First-principles data

r2SCAN gives intermetallic Ti₆MoFe [I4/mmm] (+1.5% uniaxial strain along [001]) a volume of 15.9 Å³/atom.

PBEsol predicts that intermetallic V₄Mn₃ [R3̄m] has a volume of 11.6 Å³/atom.

PET-OMat-S (machine-learned potential) predicts that PdNiAu6 [I4/mmm] (-1% biaxial strain in the (001) plane) has a volume of 16.7 Å³/atom.

PBEsol gives lead cadmium tin telluride (Pb₂CdSnTe₄) [I4/mmm] a volume of 31.3 Å³/atom.

HSE06+D3 gives β-As2Te3 [R-3m] a volume of 27.4 Å³/atom. In the lab, As2Te3 (C2/m) shows a volume of 28.35 Å³/atom (300 K, diffraction).

EAM (force field) predicts that intermetallic FeCoNi [Pnma] has a volume of 11.2 Å³/atom.

r2SCAN predicts that intermetallic FeCo₃Ni₄ [Immm] (+1.6% biaxial strain in the (100) plane) has a volume of 10.9 Å³/atom.

optB88-vdW predicts that intermetallic Ru₂CuAl₃ [P4/mmm] has a volume of 13.7 Å³/atom.

r2SCAN gives intermetallic MnFe₂PtPd₂ [C2/m] a volume of 14.2 Å³/atom.

HSE06 gives Sr2SiGeH12 [R-3m] (+1.2% biaxial strain in the (0001) plane) a volume of 10.3 Å³/atom.

PET-OMat-S+D3(BJ) (machine-learned potential) gives Kr [Fm-3m] (at 4 GPa) a volume of 34.9 Å³/atom.

PBEsol predicts that HgWO4 [Cmcm] has a volume of 13.5 Å³/atom. As measured, HgWO4 (C2/c) has a volume of 13.47 Å³/atom (295 K, diffraction).